Computed values

compound  symmetry  case  method  remark  theoretical band gap [eV]  expt.
orthorhombic Hf2Ni8AgHg  Pmn21, No. 31  2 + 2 superlattice  r²SCAN  -  0.00  -
AlB2-type chromium diboride  -  -  LDA+SOC  -  0.00  band gap = 0 eV (a metal, no gap)
NbCrN  P4/nmm  -  LDA  -  0.00  -
Pt2Mo-type MoNi2  -  -  LDA  -  0.00  -
monoclinic Y4N  C2/c, No. 15  -  GGA-PBEsol  -  0.00  -
monoclinic BiSbTe2Se2  C2/m, No. 12  2 + 2 superlattice  WC  -  0.29  -
Sr3Ca3SeTeS4  C2  2 + 2 superlattice  r²SCAN  -  2.43  -
monoclinic Y2Ir2AlGa2  Cm, No. 8  -  r²SCAN  -  0.00  -
trigonal Ni4CuAu  P-3m1, No. 164  1 + 1 superlattice  r²SCAN  -  0.00  -
tetragonal AgAu  P4/mmm, No. 123  3 + 3 superlattice  PBEsol+D3  -  0.00  -
tetragonal MgMnSe2  P4/nmm, No. 129  4 + 4 superlattice  PBEsol+SOC  not the ground state  0.00  -
BaHOCl  P63mc  -  HSE  -  6.23  -
tetragonal scheelite bismuth vanadium tetraoxide  -  -  sX-LDA  -  3.20  -
Ta5V5Cu2  Pmma  2 + 2 superlattice  HSE  -  0.00  -
Hf3Sn  Pm-3n  -  HSEsol  -  0.00  -
tetragonal ZrRu2SiGe  P4/mmm, No. 123  1 + 1 superlattice  HSE  -  0.00  -
orthorhombic Pd3S  Cmcm, No. 63  -  LDA  -  0.00  -
orthorhombic cobalt monosilicide (CoSi)  Pnma, No. 62  -  r²SCAN  -  0.00  -
BaSrCa4SeTe5  C2/m  2 + 2 superlattice  LC-ωPBE  -  6.67  -
CaNiPdGeSi  Pma2  2 + 2 superlattice  HSE  -  0.00  -
Pd2AgAl  P4/mmm  -  GGA-PBEsol  -  0.00  -
orthorhombic MgSiAsP  I212121, No. 24  1 + 1 superlattice  HSE  -  1.91  -
rhombohedral Hg4SrBiAs  R3m, No. 160  1 + 1 superlattice  LDA  -  0.00  -
VSe2H  -  sheet, two layers, turned 180°, Se over Se  HSE06+D3  -  2.01  -
Fe4PtNi  P6/mmm  -  GGA-PBEsol  -  0.00  -
SrPdAu4  P-6m2  -  HSE  -  0.00  -
hexagonal ZnPd3  P63/mmc, No. 194  -  HSE  -  0.00  -
orthorhombic TiWSi2O8  Pmm2, No. 25  2 + 2 superlattice  r²SCAN  -  0.00  -
orthorhombic MnNiSi  -  -  PBEsol+DMFT  -  0.00  -
tetragonal Fe6ScAlN  P4/mmm, No. 123  2 + 2 superlattice  HSE  -  0.00  -
tetragonal ordered Mo0.5W0.5V4  P4/m, No. 83  1 + 1 superlattice  r²SCAN  -  0.00  -
tetragonal VSnO4  P-421m, No. 113  2 + 2 superlattice  TASK  -  0.60  -